Formula; Symmetry; System; measured; Theory; Remark; Result
Lu4InGaN2; P-6m2; -; -; PBEsol; -; minimum optical phonon frequency ω_min at the Γ point (imaginary modes negative) 42.97 cm-1
Cd3PbSe4; Pm-3m; -; -; rSCAN; -; D(E) averaged from about 0.2 eV below to about 0.2 eV above EF 0.128 states/eV per atom
Mo5Ge3; I4/mcm; uniaxial strain ∥ [001]: -1.5%; -; HISS; -; D(E) averaged from about 0.4 eV below to about 0.4 eV above EF 0.458 states/eV per atom
Gd3SnS; Pm-3m; -; -; MACE-MPA-0 (machine-learned potential); -; K0 58 GPa
InAl2As3; Cm; Cm atomic arrangement; -; WC; doubtful: it includes the strain energy of another functional's geometry; E − E(Cc ordering) 9.331 meV/atom
Pb2STe; C2/m; -; -; PBEsol; doubtful: it relaxed to a cell whose proportions differ from the given one's by over 8%; formation energy per atom -0.44 eV/atom
Hf5NbC3; P31m; -; -; PET-OMAD-S (machine-learned potential); -; mean atomic volume 15.7 A^3/atom
In5P2Bi2Sb; C2; -; -; r²SCAN; -; mean bond length between the Bi site and its 4 nearest neighbours 2.895 Å
Fe2Al3; P-3m1; cell parameters taken from Fe2Ga3; -; PBEsol; -; "D(E) averaged from about 0.2 eV below to about 0.2 eV above EF 0.875 states/eV per atom; spin polarization near EF -53.49 %; maximum spin magnetic moment on a single atom 1.690 Bohr magnetons; MCA energy (positive for easy-axis anisotropy) 0.093 meV/atom; magnetocrystalline anisotropy constant K (K > 0 for an easy axis) 1.058 MJ/m³; local orbital moment on the most magnetic species 0.073 Bohr magnetons"
PuRh2; Fd-3m; -; volume 17.49 Å³/atom (diffraction); HSE06; -; mean atomic volume 17.4 A^3/atom
C4H4Cl2HgN2O; P21/c; pressurized to 6 GPa; -; r2SCAN+D3(BJ); -; harmonic mean of the directional hole effective masses 3.476 m0
Sc3AlO6; R3; -; -; PBEsol; -; formation energy per atom -3.47 eV/atom